{"compound": "ScNi4As2", "space_group": "P4_2/mnm, tetragonal", "method": "DFT-r2SCAN", "volumetric mass density [g/cm³]": 7.76, "energy relative to competing phases [meV/atom]": -20, "cohesive energy [eV per atom]": 4.65, "total density of states (TDOS) at EF [per eV per atom]": 0.58}
{"compound": "PbBiCrTiO6", "space_group": "R3, rhombohedral", "method": "r2SCAN+U", "net magnetization [μ_B/atom]": 0.0}
{"compound": "In2GaSiS3", "space_group": "P-3m1", "method": "an independent-particle absorption spectrum (r2SCAN, shifted to HSE06's gap)", "computed optical absorption edge minus bandgap [eV]": 0.12, "Δn at 589 nm": 0.191, "RI at 589 nm": 2.90}
{"compound": "BaSr3Sc2Ga2O10", "space_group": "P21", "method": "DFT-r2SCAN", "volume [A^3/atom]": 14}
{"compound": "ordered Nb3Ga0.5Al0.5", "space_group": "Pm-3, cubic", "method": "DFT-r2SCAN", "E_f [eV per atom]": -0.2}
{"compound": "Sr2CaH6", "space_group": "P-3m1, trigonal", "method": "HSE06+D3", "net magnetization [μ_B/atom]": 0.0}
{"compound": "LaGaO(171) surface", "space_group": "Cmcm, orthorhombic", "method": "DFT-r2SCAN", "surface energy per unit area [J/m²]": 0.8}
{"compound": "Ti3GeN", "space_group": "Cmcm, orthorhombic", "method": "DFT-r2SCAN", "volumetric mass density [g/cm³]": 5.72, "energy relative to competing phases [meV/atom]": -36, "cohesive energy [eV per atom]": 5.81, "total density of states (TDOS) at EF [per eV per atom]": 0.47}
{"compound": "NaCdAs(001) surface", "space_group": "Pbca, orthorhombic", "method": "DFT-r2SCAN", "E_vac − E_VBM [eV]": 2.9}
{"compound": "BiSbB6O12", "space_group": "P2, monoclinic", "method": "r2SCANh", "electronic part of the relative permittivity (εel)": 3.19, "lowest Γ-point optical vibrational wavenumber [cm⁻¹]": 62, "maximum zone-center phonon frequency with LO-TO splitting [cm⁻¹]": 1549}
{"compound": "HgGa2S2", "space_group": "C2/m, monoclinic", "method": "r2SCAN+rVV10", "E_f [eV per atom]": -0.5}
{"compound": "MgTeS3", "space_group": "R3c, rhombohedral", "method": "r2SCAN+rVV10, for one domain at 0 K", "absolute c-axis piezoelectric strain coefficient d33 [pC/N]": 50.3}
{"compound": "La2Ti2O7 pyrochlore", "method": "DFT-r2SCAN", "E_f [eV per atom]": -3.6}
{"compound": "Ca2TiNbO6", "space_group": "P21/c", "method": "r2SCAN+rVV10", "K0 [GPa]": 187}
{"compound": "Pb4Cu2Se5", "space_group": "C2/m", "method": "DFT-r2SCAN", "E_f [eV per atom]": -0.5}
{"compound": "GaCrF6", "space_group": "R-3", "system": "temperature: 300, mass of: Ga, mass: 27.0", "method": "Boltzmann equation in the hybrid HSE06, with Ga's mass set to 27", "phonon ⟨Γ/ω⟩ at 300 K (HSE06, BTE, modified mass for one element) [%]": 1.71, "κC/(κP + κC) at T = 300 K (phonon BTE, HSE06, mass substitution on one element) [%]": 4.60, "Γ_4ph/Γ_total of heat-carrying modes (300 K, BTE, HSE06, modified mass for one element) [%]": 10.7, "phonon mean free path at 50% cumulative lattice thermal conductivity at 300 K (BTE, HSE06, one element's mass changed) [nm]": 10.7}
{"compound": "La3Ga2AlCr2O12", "space_group": "I-42d, tetragonal", "method": "DFT-r2SCAN", "volume [A^3/atom]": 13}
{"compound": "WRe4Al4", "space_group": "I4/mmm, tetragonal", "method": "r2SCAN, Reuss's bound at 300 K", "bulk modulus in the Reuss approximation at T = 300 K from the r2SCAN meta-GGA [GPa]": 236.1}
{"compound": "CaCo2Cu2", "space_group": "I4/mmm, tetragonal", "method": "DFT-r2SCAN", "E_f [eV per atom]": 0.3}
{"compound": "GaAlSb2", "space_group": "I-42d", "system": "carriers: electrons", "method": "PBEsol, with HSE06's band energies", "μe ∥ c in a uniaxial crystal [cm² V⁻¹ s⁻¹]": 1200, "n-type weighted mobility μn(md*/m0)^(3/2) [cm² V⁻¹ s⁻¹]": 700, "electron transport lifetime τtr [fs]": 150, "magnitude of the thermoelectric power α for electron doping of 10¹⁸ cm⁻³ within that model [uV/K]": 380, "n-type density-of-states effective mass from HSE06 bands [m₀]": 0.63}
{"compound": "Mg12S23", "space_group": "P3, trigonal", "method": "DFT-HSE06", "volume [A^3/atom]": 19}
{"compound": "ScTiB4", "space_group": "Pmmm", "system": "(021) surface", "method": "DFT-r2SCAN", "work function Φ [eV]": 4.1}
{"compound": "AlB2-type VB2", "space_group": "P6/mmm", "method": "phonons alone in r2SCAN, at 300 K", "r2SCAN electron mean free path at 300 K [nm]": 9.6}
{"compound": "orthorhombic GeS", "space_group": "Pnma, orthorhombic", "measured": "smallest direct gap 1.59 eV (single crystal, 295 K, photoreflectance)", "method": "DFT-HSE06", "computed direct band gap [eV]": 1.71}